Computed values

Q: What does DFT-PBE give for cubic hafnium oxide in Fm-3m?
A: The volume per atom is 10.9 A^3/atom.
Experimentally, it has a volume of 11.15 Å³/atom (diffraction).

Task: estimate the SCAN result for InGa3Sb4 in Pmm2 (remark: doubtful: it includes the strain energy of another functional's geometry).
Answer: formation energy -0.14 eV atom⁻¹

Task: estimate the DFT (r2SCAN) result for K2MgCrF6 in I4/mmm (at a pressure of 5 GPa) (remark: doubtful).
Answer: calculated band gap Eg 1.52 eV

Q: What does PET-MAD-S 1.6 (machine-learned potential) give for rock-salt aluminum antimonide in Fm-3m?
A: The volume per atom is 23.5 A^3/atom.
As measured, AlSb (F-43m) has a volume of 28.86 Å³/atom (diffraction).